Simulation summary

formula, space group, case, functional, remark, result, measured
Cr₂OSBr₂, "Pmm2, No. 25", -, SCAN, -, maximum local spin moment 3.010 μB, -
Hg₄SSeTe₂, "P4/mmm, No. 123", -, RPBE, -, calculated energy band gap 0.00 eV, -
GeBi2Te4, R-3m, -, rev-vdW-DF2, -, formation enthalpy -0.19 eV atom⁻¹, "formation enthalpy -149.8 kJ/mol (298 K, EMF)"
rhombohedral Ni3Se2, R32, -0.5% biaxial strain in the (0001) plane, DFT-LDA, -, volume 14.3 Å3/atom, unstrained Ni3Se2 (R32): volume 15.22 Å³/atom (diffraction)
Rb2CsScF6, I4/m, "+2.4% biaxial strain in the (110) plane, other dimensions held", LAK, -, electron effective mass m* 0.52 m_e, -
TiVSi2, Pmmm, -, PET-MAD-S 1.6 (machine-learned potential), -, lowest optical-branch frequency at the BZ center (negative for an imaginary mode) 87.23 cm^-1, -
AuHgPbP₂, "Cm, No. 8", under uniaxial strain of -1.2% in the [001] direction, GGA-PBEsol, -, volume 21.8 Å3/atom, -
B₄PN₃, "P4̄3m, No. 215", -, GGA-PBEsol, -, formation enthalpy -0.64 eV atom⁻¹, -
NbMo, "Cmm2, No. 35", -, GGA-PBEsol, -, density of electronic states g(E) within roughly 0.2 eV on either side of the Fermi level 0.645 states/eV per atom, -
AgAlSb₄O₁₂, "P2/m, No. 10", -, GGA-PBE, -, volume 12.4 Å3/atom, -
CdZn₂Sb₂, "P3̄m1, No. 164", -, GGA-PBE, -, "density of electronic states g(E) within roughly 0.2 eV on either side of the Fermi level 0.272 states/eV per atom; directionally averaged bare plasma frequency 4.453 eV; basal-plane Drude plasma energy ħω_p 4.670 eV; bare c-axis plasma frequency ωp,c 3.984 eV; ρ0λ averaged over transport directions 21.77 10⁻¹⁶ Ω m²; ab-plane ρ × λ 19.84 10⁻¹⁶ Ω m²", -
CdHg₃Te₄, "P4̄m2, No. 115", +1.5% [100]/[001] shear strain, GGA-PBEsol, -, lowest optical-branch frequency at the BZ center (negative for an imaginary mode) 19.38 cm^-1, -
SnS₂ (tin disulfide), "P6₃/mmc, No. 194", -, DFT-LDA, -, ΔE relative to Fd3̄m 277.3 meV/atom, -
SiC (silicon carbide), "P3m1, No. 156", under uniaxial strain of +2% in the [0001] direction, r²SCAN, -, reciprocal of the direction-averaged inverse hole effective mass 0.565 m_e, "unstrained SiC (α, P63mc): hole mass 1 m_e (weighted average)"
Ni2Zn2PAs, P4mm, -, r²SCAN, doubtful: it includes the strain energy of another functional's geometry, formation enthalpy -0.06 eV atom⁻¹, -
CdZnTe₂, "R3m, No. 160", under uniaxial strain of +1% in the [112̄0] direction, GGA-PBE, -, reciprocal of the direction-averaged inverse hole effective mass 0.152 m_e; energy relative to the unstrained structure 0.396 meV/atom; uniaxial normal stress (compression negative) 0.436 GPa, -
PdBr₂ (palladium bromide), "C2/c, No. 15", +3.6% [001]/[010] shear strain, DFT-LDA, -, calculated min. direct gap 0.945 eV, -
Hg₂TeS, "P4/mmm, No. 123", 1 GPa, GGA-PBEsol, -, volume 23.7 Å3/atom, -
Li₄CoZnIn₂, "R3m, No. 160", (101̄0)-plane biaxial strain: -1.6%, CHGNet 0.3.0 (machine-learned potential), -, volume 15.5 Å3/atom, -
L10 NiFe, -, -, revPBE, -, density of electronic states g(E) within roughly 0.2 eV on either side of the Fermi level 0.639 states/eV per atom; mean Fermi velocity ⟨vF⟩ 4.734 10⁵ m/s; spin polarization ratio near the Fermi energy -49.69 %; maximum local spin moment 2.712 μB, "NiFe (alloy, Fm-3m): ordered moment 2.6 μB (for Fe, neutron diffuse scattering)"
Cs3Cl2Br, Immm, "-3.6% uniaxial strain along [100], other dimensions held", GGA-PBEsol, -, average nearest-neighbor distance 3.406 Å; shortest bond length from Br to its first coordination sphere 3.508 Å; longest Br bond length in the first coordination shell 3.515 Å, -
InGaAsSb, "Pmm2, No. 25", "-2.25% [010] uniaxial strain, lateral dimensions fixed", BLYP, -, energy relative to the unstrained structure 4.067 meV/atom; uniaxial normal stress (compression negative) -1.841 GPa, -
Ti₃V₃C₄Si₂, "P3m1, No. 156", -, AM05, -, volume 11.0 Å3/atom, -
YScAl₂O₆, "P2₁/c, No. 14", -, GGA-PBEsol, -, reciprocal of the direction-averaged inverse hole effective mass 1.159 m_e, -
Fe₂OF₃, "Cmcm, No. 63", -, PBE+U, not the ground state, maximum local spin moment 4.203 μB, -
GaAlP2, P3m1, at 1 GPa, GGA-PBE, -, volume 20.6 Å3/atom, -
Ti3Ta2, P3m1, -, GGA-PBEsol, -, volume 17.2 Å3/atom, -
HfZrC₂, "P4/mmm, No. 123", -, GGA-PBE, -, a-axis lattice constant 3.309 Å; c 4.679 Å; density 9.519 g/cc; average nearest-neighbor distance 2.339 Å, -
LiAc₄HgGe₂, "R3̄m, No. 166", under uniaxial strain of +1% in the [0001] direction, PET-MAD-S 1.6 (machine-learned potential), -, volume 30.6 Å3/atom, -
low quartz (silica), -, -, AM05, doubtful: it includes the strain energy of another functional's geometry, formation enthalpy -2.64 eV atom⁻¹, "formation enthalpy -910.7 kJ/mol (alpha quartz, single crystal, 298.15 K)"
ZnO (zinc oxide), "R3̄m, No. 166", in the unit cell of NiO, MACE-MPA-0 (machine-learned potential), -, incompressibility 240 GPa, "unstrained ZnO (zincite, P63mc): bulk modulus 141.1 GPa (adiabatic)"
calcite calcium carbonate, -, -, GGA-PBEsol, -, ε(0) 8.7, "static permittivity 8.2 (293 K, average value)"